P<sub>N</sub> (4-fold site) in LaTaN<sub>2</sub>O [Pmc2<sub>1</sub>, no. 26] (sublattice concentration 1/16) was studied in hybrid DFT (HSE06), where its computed widest band gap in the vicinity of the Fermi level equals 1.639 eV and its computed highest occupied to lowest unoccupied eigenvalue gap equals 1.639 eV. Measurements on undoped LaTaN2O (alloy, C2/m) find a band gap of 1.9 eV (optical measurement).
Y<sub>2</sub>Pt<sub>4</sub>CuGe<sub>3</sub> [P-4m2, no. 115] was studied in SG4, where its density of states within about 0.4 eV of the Fermi energy equals 0.552 states/eV per atom.
Within DFT (r2SCAN), Fe<sub>Cu</sub> (site 2 of 2) in Y<sub>2</sub>Cu<sub>2</sub>Te [P-6m2, no. 187] (sublattice concentration 1/12) is found to have a substitution energy of 1.10 eV.
PtPd4Ni4 [I4/mmm] was studied in DFT-PBEsol, where its atomic volume equals 12.9 Å³ per atom.
Within hybrid DFT (HSE06), LiSrMgSiN3 [C2/m] is found to have a computed band gap E<sub>g</sub> of 4.19 eV.
Neutral v<sub>Ge</sub> (next to 4 Ta, 4 V and 1 Zr) in ZrTaV<sub>2</sub>Ge<sub>2</sub> [P4mm, no. 99] (calculated in a cell of 24 atoms) was studied in DFT-PBEsol, where its density of states within about 0.4 eV of the Fermi energy equals 0.638 states/eV per atom.
Within r2SCAN+D3(BJ)-ATM, KLiZnTe<sub>2</sub> [I-4m2, no. 119] (remark: doubtful) is found to have a hole effective mass m<sub>h</sub>* harmonically averaged over directions of 0.675 m_e.
Within hybrid DFT (HSE06), Zr<sub>Hf</sub> in K<sub>2</sub>HfPoO<sub>6</sub> [Fm-3m, no. 225] (sublattice concentration 1/4) is found to have a computed highest occupied to lowest unoccupied eigenvalue gap of 2.307 eV.
A sheet of Sn2SSe3 [R-3m] (1 layer) was studied in DFT (LDA), where its E<sub>vac</sub> − E<sub>VBM</sub> equals 6.18 eV.
ZrSnSe<sub>4</sub> [P2<sub>1</sub>/m, no. 11] was studied in rVV10, where its atomic volume equals 26.9 Å³ per atom.
PbFCl-type NdSeF was studied in hybrid DFT (HSE06), where its computed band gap E<sub>g</sub> equals 1.65 eV.
Within DFT (LDA), Se<sub>Te</sub> in Te (tellurium) [Pm-3m, no. 221] (sublattice concentration 1/64) is found to have a density of states within about 0.4 eV of the Fermi energy of 0.585 states/eV per atom.
La<sub>2</sub>AgCu [P4/mmm, no. 123] was studied in PET-OMAD-S (machine-learned potential), where its G<sub>Hill</sub> equals 11.60 GPa, its Young's modulus (Voigt–Reuss–Hill average) equals 32.66 GPa, its elastic constant C<sub>11</sub> equals 67.29 GPa, its elastic constant C<sub>12</sub> equals 54.75 GPa, its elastic constant C<sub>13</sub> equals 56.42 GPa and its elastic constant C<sub>33</sub> equals 64.74 GPa.
Within B3LYP, Se<sub>O</sub> (site 2 of 4) in Ga<sub>2</sub>GeO<sub>5</sub> [Pnnm, no. 58] (sublattice concentration 1/20) is found to have a computed widest band gap in the vicinity of the Fermi level of 3.496 eV and a computed highest occupied to lowest unoccupied eigenvalue gap of 3.496 eV.
Within TM, neutral Nb<sub>Ta</sub> (site 1 of 2) in Ta<sub>2</sub>NbV<sub>3</sub>N<sub>6</sub> [P-6, no. 174] (calculated in a cell of 36 atoms) is found to have a density of states within about 0.4 eV of the Fermi energy of 0.266 states/eV per atom.
An ultrathin sheet of PdSnSe<sub>4</sub> [C2/m, no. 12] (1 layer thick) was studied in HSE06+D3, where its computed band gap E<sub>g</sub> equals 1.22 eV.
Neutral V<sub>Zn</sub> (site 3 of 3) in ScZn<sub>3</sub>GaO<sub>6</sub> [R3m, no. 160] (calculated in a cell of 33 atoms) was studied in r2SCAN+rVV10, where its total spin magnetic moment of the cell equals 2 μB and its maximum local spin moment equals 0.439 μB.
Within BLYP, beta-zinc molybdate is found to have a computed widest band gap in the vicinity of the Fermi level of 2.268 eV and a computed highest occupied to lowest unoccupied eigenvalue gap of 2.268 eV. When it is measured, the band gap is 3.17 eV (powder, diffuse reflectance).
As substituting for S in K2Li2SSe [P4mm] (1 in 4) was studied in hybrid DFT (HSE06), where its computed widest band gap in the vicinity of the Fermi level equals 1.731 eV, its computed highest occupied to lowest unoccupied eigenvalue gap equals 0.849 eV, its total spin magnetic moment of the cell equals 1 μB and its maximum local spin moment equals 0.469 μB.
Neutral V<sub>O</sub> (next to 3 Mg and 1 Sn) in Mg<sub>4</sub>SnSiO<sub>8</sub> [C2/m, no. 12] (calculated in a cell of 28 atoms) was studied in DFT-PBEsol, where its computed widest band gap in the vicinity of the Fermi level equals 2.552 eV and its computed highest occupied to lowest unoccupied eigenvalue gap equals 2.552 eV.
Within MS-PBEl, neutral Cr<sub>Co</sub> in Cr<sub>2</sub>Co [I4/mmm, no. 139] (27-atom cell, Co-rich growth conditions) (remark: doubtful: it includes the strain energy of another functional's geometry) is found to have a defect formation energy of 0.83 eV.
Neutral Sc<sub>Ni</sub> in ScNi<sub>2</sub>P<sub>2</sub> [I4/mmm, no. 139] (calculated in a cell of 25 atoms) was studied in DFT-PBEsol, where its density of states within about 0.4 eV of the Fermi energy equals 0.411 states/eV per atom.
Within DFT-PBEsol, YMnC<sub>2</sub> [P6<sub>3</sub>/mmc, no. 194] is found to have an a-axis length of 3.358 Å and a c lattice constant of 9.391 Å.
Within DFT (r2SCAN), the ZrCo<sub>2</sub>Ni<sub>4</sub>(101) surface [I4/mmm, no. 139] (thickness t = 11.0 Å) is found to have a work function φ of 4.75 eV.